[PBEsol] SSb3Zr5 (P63/mcm), (11-22) surface plane: surface energy = 1.22 J/m²
[r²SCAN] Ca5Sn2 (Cccm): density = 3.19 g/cm³
[r²SCAN] K2Sc2B2TeO10 (P21/c): volume = 11.6 Å³ per atom
[r²SCAN] Li6Ni7 (R-3m) (remark: the magnetic order is undecided): net moment = 0.00 μB per atom
[r2SCAN, against HSE06's band edges] triclinic O3W, Fe_{i}: defect's deepest level, from the nearer band edge = 1.19 eV
[r2SCANh] O48Rh7ScSr16Ta8 (I4/m): net moment = 0.00 μB per atom
[HSE06] Sr4Fe3O10 (I4/mmm): computed band gap = 0.00 eV
[r²SCAN] K2MgS4Sn (I-4), (101) surface plane (remark: perhaps lowered by a distortion): surface energy = 0.40 J/m²
[PBEsol] rocksalt PTh: volume = 24.4 Å³ per atom [measured: volume = 24.69 Å³/atom (diffraction)]
[HSE06] AgAlP2Se6 (P312): computed least direct gap = 2.37 eV
[r²SCAN] Nd3O7Sb (Cmcm), (201) surface plane: surface energy = 1.44 J/m²
[GW (G₀W₀@r2SCAN)] Ge16O48SnZn15 (R3), start: r²SCAN: computed band gap = 1.86 eV
[r2SCAN+rVV10] Ag3Pd2Y3 (P-62m): bulk modulus = 86 GPa
[LDA] N20Nb15V (Cm): bulk modulus = 305 GPa
[r2SCAN, against HSE06's band edges] Ca4GeN4 (P21/c), Fe_{i}: defect's donor level, below the conduction-band bottom = 0.24 eV, defect's deepest level, from the nearer band edge = 1.00 eV
[r²SCAN] Bi2O6S (P21/c): bulk modulus = 39 GPa